First-principles data

monoclinic AlGa$_3$P$_4$ (Cm, no. 8), (010) plane strained biaxially by -1% / GGA-PBEsol / electron effective mass: 0.33 m_0
hexagonal CrS (chromium(II) sulfide) (P6$_3$/mmc, no. 194) / GGA-PBEsol (remark: not the ground state) / mean density of states in a window of roughly ±0.2 eV centred on E$_F$: 0.782 states/eV per atom / average electron speed at the Fermi level: 3.138 10⁵ m/s / spin polarisation near the Fermi level: 2.53 % / maximum spin magnetic moment on a single atom: 2.235 Bohr magnetons [lab value: CrS (monoclinic, C2/c): ordered moment = 3.4 μB (for Cr, neutron diffraction)]
Ru2AsS (Pmm2) / DFT-LDA / mean density of states in a window of roughly ±0.2 eV centred on E$_F$: 0.510 states/eV per atom / average electron speed at the Fermi level: 3.582 10⁵ m/s
orthorhombic-II zirconia / r²SCAN / static dielectric constant κ: 27.9 [lab value: ZrO2 (phase not stated): static permittivity = 25]
ScYBiAlO6 (R3) / GGA-PBE / directionally averaged hole effective mass (harmonic mean): 3.450 m_0 / modulus of rigidity (Hill average): 62.46 GPa / isotropic Young's modulus in the Voigt–Reuss–Hill (VRH) scheme: 163.9 GPa / C$_{11}$: 264.5 GPa / C$_{12}$: 135.2 GPa
cubic MgO (magnesium oxide) (Pm$\bar{3}$n, no. 223) / DFT-LDA (remark: without LO-TO splitting) / top zone-centre optical mode: 712 1/cm [lab value: MgO (rocksalt, Fm-3m): highest zone-centre phonon = 396.5 cm⁻¹ (single crystal, 295 K, infrared reflectance)]
CsCl-type HfRu / revPBE / mean density of states in a window of roughly ±0.2 eV centred on E$_F$: 0.230 states/eV per atom / average electron speed at the Fermi level: 6.690 10⁵ m/s / modulus of rigidity (Hill average): 97.19 GPa / isotropic Young's modulus in the Voigt–Reuss–Hill (VRH) scheme: 250.1 GPa / C$_{11}$: 365.9 GPa / C$_{12}$: 110.0 GPa
InAu2PbSn2 (R3m) / MACE-MPA-0 (machine-learned potential) / formation enthalpy: -0.15 eV per atom
cubic MnPb (P2$_1$3, no. 198) / PET-OMat-S (machine-learned potential) / formation enthalpy: 0.44 eV per atom
trigonal Cd$_6$S$_3$SeTe$_2$ (P3m1, no. 156) / Stillinger-Weber (force field) / cell volume per atom: 28.1 A^3/atom
InGa2N3 (Imm2), at 1 GPa / PET-MAD-S 1.6 (machine-learned potential) / compression modulus: 174 GPa
hexagonal Ga$_9$GdNi$_2$ (P6/mmm, no. 191) / PBE+U / length of lattice vector a: 8.028 Å / cell length c: 3.774 Å